Simulation summary

B3LYP gives B31 RhGe a volume of 15.8 Å³/atom. Experiment gives RhGe (Pnma) a volume of 15.01 Å³/atom (diffraction). PBE+D3 gives KVO3 in Pbcm (remark: of the electrons alone, at long wavelengths) a refractive index of 1.82 and a birefringence of 0.156. As measured, it has a refractive index of 1.72 (at 589 nm, least principal value) and a size of the birefringence of 0.142. vdW-DF-cx gives beta-AgI in P63mc a bulk modulus of 32 GPa. In experiments on it, the bulk modulus is 24 GPa (β). LDA gives wurtzite CuH a lattice constant a of 2.785 Å and a lattice constant c of 4.431 Å. As measured, it has a = 2.893, c = 4.614 Å (wurtzite). LAK predicts that Bi12GeO20 in I23 has an energy of formation of -1.38 eV/atom. AM05 predicts that beta-Ga2O3 in C2/m has a lattice constant a of 12.319 Å, a lattice constant b of 3.053 Å, a lattice constant c of 5.820 Å and a cell angle β of 103.75 degrees. Experiment gives it a = 4.982, c = 13.433 Å (298 K, on the paper's own axes). r²SCAN0 predicts that MoSi2-type OsAl2 has a volume of 13.6 Å³/atom. SCAN gives cubic KTaO3 (remark: the highest polar mode's) a TO phonon at Γ of 516 cm⁻¹. revPBE+D3 predicts that BaHo2ZnO5 in Pnma has a static permittivity of 20.5. In experiments on BaHo2ZnO5 (Pnma), the static permittivity is 17.2 (ceramic, at 9.8 GHz). HSE06 predicts that antifluorite Li2O (at the r²SCAN equilibrium geometry) has a calculated band gap of 6.64 eV. When it is measured, the band gap is 8.0 eV (single crystal). optB88-vdW predicts that Heusler Pd2ZrAl has a volume of 16.8 Å³/atom. r²SCAN+D4 predicts that B32 LiIn has a longitudinal speed of sound of 3.65 km/s, a transverse speed of sound of 2.01 km/s and a Debye temperature of 235 K.